DFT-r2SCAN gives tetragonal NbCuRhAl (P4mm, tetragonal) an average DOS within approximately ±0.2 eV of the Fermi level of 0.591 states/eV per atom, an average v<sub>F</sub> of 4.212 10⁵ m/s, an orientationally averaged unscreened plasma frequency of 5.029 eV, an in-plane Drude plasma frequency of 5.464 eV, a Drude plasma energy ħω_p along the c axis of 4.021 eV and a ⟨ρλ⟩ (orientational average) of 10.30 10⁻¹⁶ Ω m².
DFT-PBEsol predicts that indium antimonide (at 4 GPa) has a unit-cell edge length a of 6.353 angstrom, a density ρ of 6.127 g/cm³, a mean nearest-neighbor separation of 2.751 angstrom, a smallest first-neighbour distance of antimony of 2.751 angstrom, a longest Sb bond length in the first coordination shell of 2.751 angstrom and a ΔV/V<sub>0</sub> of -7.550 %. Experimentally, InSb (cubic, F-43m) at ambient pressure has a = 6.48 Å and a density of 5.78 g/cm³.
DFT-r2SCAN predicts that cubic LiPt<sub>7</sub> (Fm-3m, cubic) has a bulk resistivity at room temperature of 11.4 μΩ·cm.
DFT-PBEsol predicts that GaAlN2 (Pmc21) has a conduction-band effective mass of 0.25 m0.
DFT-PBEsol predicts that B3 zinc oxide (-1% uniaxial strain along [001]) has a density ρ of 5.743 g/cm³, a mean nearest-neighbor separation of 1.970 angstrom, a smallest first-neighbour distance of zinc of 1.970 angstrom, a longest Zn bond length in the first coordination shell of 1.970 angstrom and an avg. transverse strain ε<sub>T</sub> of 0.443 %. As measured, unstrained ZnO (zincite, P63mc) has a density of 5.66 g/cm³ (293 K).
DFT-PBEsol gives hexagonal LiPt (P-6m2, hexagonal) a C<sub>13</sub> of 46.82 GPa, a C<sub>33</sub> of 174.7 GPa, a C<sub>44</sub> of 28.82 GPa, a Voigt-Reuss-Hill Poisson ratio ν<sub>VRH</sub> of 0.306, a longitudinal sound speed in the polycrystalline material of 4.063 km s⁻¹ and a v<sub>t</sub> (polycrystal) of 2.147 km s⁻¹.
DFT-PBEsol gives B1 cesium fluoride (at 6 GPa) a hole effective mass (harmonic mean over directions) of 1.399 m0.
DFT-PBEsol gives rhombohedral HfGeN<sub>2</sub> (R3m, rhombohedral) a density ρ of 8.889 g/cm³, a mean nearest-neighbor separation of 2.001 angstrom, a unit-cell edge length a of 3.505 angstrom, a unit-cell edge length c of 14.70 angstrom and an average Ge-site bond length (4 nearest neighbors) of 2.009 angstrom.
DFT-PBE gives titanium nitride a volume of 9.6 Å³/atom. Experiment gives it a volume of 9.49 Å³/atom (diffraction).
PBE+rVV10L predicts that rhombohedral germanium triphosphide (R-3m, rhombohedral) has an average DOS within approximately ±0.2 eV of the Fermi level of 0.223 states/eV per atom.
GW (G0W0@PBE) predicts that tetragonal B<sub>3</sub>N<sub>2</sub>As (I-4m2, tetragonal) (+1.6% biaxial strain in the (001) plane) has a theoretical energy band gap of 1.85 eV.
DFT-PBE gives KMgH3 (Pm-3m) a K<sub>0</sub> of 35 GPa.
DFT-r2SCAN gives trigonal AgCu<sub>2</sub>Al (P-3m1, trigonal) a ⟨ρλ⟩ (orientational average) of 10.16 10⁻¹⁶ Ω m², a ρλ perpendicular to the c-axis of 9.341 10⁻¹⁶ Ω m², a ρ × λ parallel to the c axis of 12.31 10⁻¹⁶ Ω m², a Voigt-Reuss-Hill Poisson ratio ν<sub>VRH</sub> of 0.344, a longitudinal sound speed in the polycrystalline material of 4.846 km s⁻¹ and a v<sub>t</sub> (polycrystal) of 2.363 km s⁻¹.
DFT-PBEsol gives rocksalt barium sulfide a theoretical energy band gap of 2.03 eV. In experiments on BaS (Fm-3m), the band gap is 3.78 eV.
SCAN predicts that tetragonal CdZnS<sub>2</sub> (P-4m2, tetragonal) (-1.2% biaxial strain in the (001) plane) has a theoretical E<sub>g</sub> (direct) of 1.868 eV.
GW (G0W0@PBE) predicts that rhombohedral RbScS<sub>2</sub> (R-3m, rhombohedral) has a theoretical energy band gap of 3.35 eV.